Simulation summary

Ge2SSe (Pmn21) | HSE06@PBE | calculated largest gap near EF: 1.281 eV | calculated gap between the highest occupied and lowest unoccupied levels: 1.281 eV; vs experimental value: Ge2SSe (alloy, Pnma): band gap 1.38 eV (polarised absorption and photoreflectance)
Mg3NiF8 (P2/m), neutral fluorine monovacancy (site 3 of 4), 24-atom supercell, elemental reference states | PBEsol | E_f: 4.4 eV
ordered Si0.5Ge0.5 (R-3m), neutral silicon antisite on the germanium site, 52-atom supercell | HSE06 (remark: doubtful: the step to a band edge, which was taken from another method's bands, may not hold here) | calculated largest gap near EF: 1.114 eV | calculated gap between the highest occupied and lowest unoccupied levels: 1.114 eV; vs experimental value: Si0.5Ge0.5 (alloy, amorphous): optical gap 1.43 eV (film, hydrogenated a-Si,Ge:H, about 50 at.% Ge, magnetron sputtered, Tauc plot)
WVS4 (P-6m2), neutral lithium interstitial defect, 24-atom supercell, elemental reference states | SevenNet-l3i5 (machine-learned potential) (remark: doubtful: it includes the strain energy of another functional's geometry) | E_f: -1.9 eV
AIS (AgInS2) (Fdd2), mercury dopant on a silver site, 1-in-8 doping, with -1% equibiaxial strain parallel to (110) | LDA (remark: doubtful: it includes the strain energy of another functional's geometry) | substitutional energy: 0.5 eV
BiSbSe3(010) slab (Cc), thickness t = 7.5 Å | HSE06@PBE | valence band maximum below the vacuum level: 5.6 eV
AgCuPO4 (P21/c), neutral silver monovacancy, 28-atom supercell, elemental reference states | r2SCAN | E_f: 1.0 eV
alpha-gallium(III) nitride | HSE06 | calculated bandgap energy: 3.3 eV; vs experimental value: band gap 3.4 eV (bulk)
CdI2-type ferrous bromide (P-3m1) | LDA (VWN) | magnetic moment: 1.3 Bohr magnetons per atom; vs experimental value: saturation moment per atom 1.416 μB (in a saturating field, 4.2 K, magnetization above the metamagnetic transition at 3.15 T)
nickel(II) chromate (NiCrO4) (C2/m) | PBE+D3(BJ) | lattice constant a: 9.065 Å | unit cell dimension b: 2.859 Å | unit-cell edge length c: 4.938 Å | D_calc: 4.615 g/cm3 | mean nearest-neighbour (NN) spacing: 1.898 Å | lattice angle β of the conventional cell: 100.7 °
ZrPtSi2 (Pmc21) | PET-OMat-S (machine-learned potential) (remark: doubtful: it relaxed to a cell whose proportions differ from the given one's by over 8%) | lowest Γ-point phonon frequency excluding acoustic modes (imaginary reported as negative): -85.93 1/cm
Ge2AlSi13 (P1), dopants far apart | MACE-MPA-0 (machine-learned potential) | binding energy Eb of the defect pair (negative for attraction): -0.024 eV